{"formula": "ZnAu₂MgBa", "sg": "C2", "xc": "SevenNet-l3i5 (machine-learned potential)", "atomic volume [Å³ per atom]": 25.2}
{"formula": "NbNa₃Se₄", "sg": "I4̄3m", "xc": "PBEsol", "atomic volume [Å³ per atom]": 24.9}
{"formula": "InAg₃Mg₂", "sg": "Cmmm", "xc": "PBEsol", "atomic volume [Å³ per atom]": 18.1}
{"formula": "Bi₂Ca₃Sr₂O₂", "sg": "P4̄m2", "xc": "SCAN", "atomic volume [Å³ per atom]": 26.1}
{"formula": "Hf2Si", "sg": "P-62m", "xc": "r2SCAN+SOC", "atomic volume [Å³ per atom]": 18.8}
{"formula": "terbium dialuminide (TbAl₂)", "sg": "I4₁/amd", "xc": "PET-OMat-S (machine-learned potential)", "atomic volume [Å³ per atom]": 20.5}
{"formula": "Sn₂Ag₂Ba", "sg": "I4/mmm", "measured": "volume = 26.26 Å³/atom (diffraction)", "xc": "r2SCAN+SOC", "atomic volume [Å³ per atom]": 27.0}
{"formula": "Ga₄AlBN₄Bi₂", "sg": "Cm", "xc": "r2SCAN+SOC", "atomic volume [Å³ per atom]": 16.6}
{"formula": "potassium hexafluoroiridate(V) (KIrF₆)", "sg": "R3̄m", "xc": "PBEsol", "atomic volume [Å³ per atom]": 15.4}
{"formula": "Ge8Se5S3", "sg": "Cm", "xc": "r2SCAN+rVV10", "atomic volume [Å³ per atom]": 25.4}
{"formula": "ZnNiPdBa", "sg": "R3m", "xc": "PBEsol", "atomic volume [Å³ per atom]": 21.6}
{"formula": "Sc3GaN4", "sg": "C2/m", "xc": "PBEsol", "atomic volume [Å³ per atom]": 10.8}